| crystal | symmetry | system | functional | theoretical minimum direct band gap [eV] | observed |
|---|---|---|---|---|---|
| Ba2In2O5 | Ima2 | -0.5% biaxial strain in the (001) plane | HSE06 | 2.226 | Ba2In2O5 (Ima2): optical gap = 2.94 eV (at an unstated temperature, by diffuse reflectance spectroscopy, on a polycrystal) |